Computed values

compound  symmetry  case  method  remark  result  lab value
Ca6MgGa  C2/m  Al substituting for Ga, 1 in 4  r2SCAN  -  ΔE_sub 0.48 eV  -
BaIn2Sb  P4mm  neutral In-on-Ba antisite, 32-atom cell, from the pure elements  MS-B86bl  doubtful: it includes the strain energy of another functional's geometry  defect formation energy 2.41 eV  -
RbBe2F5  C2  -  PBEsol  -  K_0 18 GPa  -
HgGaAlS3Se  P1  Sb substituting for Hg, 1 in 5  r2SCAN  -  theoretical maximum gap around the Fermi energy 0.919 eV; theoretical gap between the highest occupied and lowest unoccupied levels 0.589 eV  -
IrSbP  P21/c  (010) slab, 9.3 Å film  r2SCAN  -  surface energy γ 1.41 J/m²  -
Y5Si3  P63/mcm  Sb substituting for Si, 1 in 12  r2SCAN  -  ΔE_sub -0.83 eV  -
Rb2AgLiTe2  P-4m2  -  HSE06  -  theoretical bandgap 2.05 eV  -
RuIr3  Pm-3m  Fe substituting for Ir, 1 in 24  HSEsol  doubtful  total spin magnetic moment of the cell 3.39 μB  -
CoSn2  I4/mcm  Pd substituting for Co, 1 in 8  r²SCAN+rVV10  -  ΔE_sub -0.96 eV  -
Sn2F3Cl  P213  Se substituting for Cl, 1 in 4  r2SCAN  doubtful  maximum spin magnetic moment on a single atom 0.467 μB  -
ordered In0.6Al0.4P0.6Sb0.4  Cm  N substituting for P (site 3 of 3), 1 in 9  r²SCAN+D3(BJ)+SOC  doubtful: it includes the strain energy of another functional's geometry  ΔE_sub 0.57 eV  -
alpha-As2Te3  -  Be substituting for As (6-fold site), 8.33% Be  r²SCAN+rVV10  -  unit cell dimension a 14.84 Å; length of lattice vector b 3.924 Å; c-axis length 10.01 Å; mean dopant–neighbour distance over the 6 closest atoms 2.763 Å; atomic volume change ΔΩ/Ω_0 -0.415 %  -
Mn2FeGe  -  (110) slab, about 8 Å thick, with Re for the outermost Mn  r2SCAN  -  DOS within ~0.2 eV of E_F 0.742 states/eV per atom; spin polarization near the Fermi level -9.45 %; maximum spin magnetic moment on a single atom 2.505 μB  -
Pd20Te7  R-3  -  r2SCAN  -  unit cell dimension a 11.94 Å; c-axis length 11.28 Å  a = 11.45, c = 11.4 Å (keithconnite, trigonal)
RbCuO  I4/mmm  Cd substituting for Cu, 1 in 12  r2SCAN  -  ΔE_sub 1.17 eV  -
AgIn4  I4/mmm  (110) slab, 7.0 Å film  HSE06  doubtful  DOS within ~0.2 eV of E_F 0.348 states/eV per atom  -
CsMo3S3  P63/m  Sb substituting for Mo, 1 in 12  CAM-B3LYP  doubtful  theoretical maximum gap around the Fermi energy 2.834 eV  -
CdHgZn2Te4  Amm2  neutral Te vacancy (next to 1 Cd, 1 Hg and 2 Zn), 32-atom cell  HSE06  -  theoretical maximum gap around the Fermi energy 1.669 eV; theoretical gap between the highest occupied and lowest unoccupied levels 1.669 eV  -
Cs2PdTe2  Immm  (010) slab, 8.2 Å film  LDA  doubtful: it includes the strain energy of another functional's geometry  surface energy γ 0.36 J/m²  -
ordered InP0.4As0.2Sb0.4  Imm2  (100) slab, 4.4 Å film  r2SCAN  -  electron affinity (EA) 3.57 eV  -
TiCoCu2  P4/mmm  -  r2SCAN  -  theoretical bandgap 0.00 eV  -
PtNi3  I4/mmm  (100) surface, 5.4 Å film  r2SCAN  -  electron work function 5.04 eV  -
Ag2IrBr6  R-3  -  r²SCAN+D3(BJ)-ATM  -  theoretical bandgap 0.00 eV  -
CsIO3  Pmn21  Ge substituting for I, 1 in 6  HISS  -  theoretical maximum gap around the Fermi energy 3.412 eV; theoretical gap between the highest occupied and lowest unoccupied levels 2.069 eV; total spin magnetic moment of the cell 1 μB; maximum spin magnetic moment on a single atom 0.409 μB  undoped CsIO3 (R3m): band gap 4.2 eV (powder)